Ga2Zn3O6 (R3m), +2% biaxial strain in the (0001) plane by PBE => ΔE vs. the undeformed cell 7.405 meV/atom, direction-averaged in-plane stress σ_ip (positive for tension) 5.124 GPa
TaNiAl2 (I-4m2), -1.5% uniaxial strain along [001] by optB86b-vdW => near-Fermi-level density of states (DOS, window half-width ≈ 0.2 eV) 0.771 states/eV per atom, ⟨v_F⟩ 3.194 10⁵ m/s, ΔE vs. the undeformed cell 1.536 meV/atom, longitudinal stress in uniaxial tension (+) or compression (−) -2.023 GPa
AsSbSe2Te, nanosheet by PBEsol => average nearest-neighbor distance ⟨d_NN⟩ 2.721 Å, distance between the outermost atomic planes 6.960 Å, lattice parameter a 3.953 Å, length of lattice vector b 6.882 Å, mean distance d_avg of the 6 nearest atoms from the As site 2.809 Å
TiNbCo4 (Pmma), +2.4% biaxial strain in the (010) plane by PET-OMat-S (machine-learned potential) => ΔE vs. the undeformed cell 15.07 meV/atom, direction-averaged in-plane stress σ_ip (positive for tension) 7.442 GPa
La2NP (R-3m) by PW91 (remark: doubtful) => near-Fermi-level density of states (DOS, window half-width ≈ 0.2 eV) 0.122 states/eV per atom
Zn3S2Se (Cc) by LDA => ΔE vs. Imm2 order -0.454 meV/atom
AlPO4 (I-4), +2.4% uniaxial strain along [110], other dimensions held by GLLB-SC => reciprocal of the direction-averaged inverse hole effective mass 3.435 m₀
hexagonal CdTe (P63mc), +1.6% biaxial strain in the (0001) plane by r2SCAN+rVV10 => average volume per atom 35 A^3/atom; vs observed: unstrained CdTe (F-43m): volume 34.01 Å³/atom (diffraction)
ordered Mg0.5Hg0.5S (P-4m2) by PET-MAD-S 1.6+D3(BJ) (machine-learned potential) => softest optical mode frequency at q = 0 (negative if unstable) 52.12 cm^-1
Al3P2As (P3m1), -0.75% uniaxial strain along [0001] by GFN1-xTB (tight binding) (remark: without LO-TO splitting) => maximum zone-center phonon frequency (no LO-TO splitting) 420 cm^-1
NbTaLi2O6 (R3), +2% biaxial strain in the (0001) plane by PBEsol => reciprocal of the direction-averaged inverse hole effective mass 2.157 m₀, ΔE vs. the undeformed cell 5.101 meV/atom, direction-averaged in-plane stress σ_ip (positive for tension) 4.205 GPa
Gd2Pd2Pb (P4/mbm) by PBEsol => mass density 10.99 g/cc, average nearest-neighbor distance ⟨d_NN⟩ 2.858 Å, lattice parameter a 7.737 Å, length of lattice vector c 3.707 Å, mean distance d_avg of the 6 nearest atoms from the Gd site 2.951 Å; vs observed: a = 7.783, c = 3.721 Å (diffraction)
Pt4NiCo3 (Im-3m) by PET-OMat-S (machine-learned potential) => softest optical mode frequency at q = 0 (negative if unstable) -107.6 cm^-1
Al2LuScO6 (P-3m1) by PBE => E_f -3.3 eV atom⁻¹
KCuAs (P63/mmc) by SevenNet-l3i5 (machine-learned potential) (remark: without LO-TO splitting) => maximum zone-center phonon frequency (no LO-TO splitting) 194 cm^-1
NbLaO4 (I41/a), +3% biaxial strain in the (001) plane by PBEsol => strain perpendicular to the (001) plane -2.422 %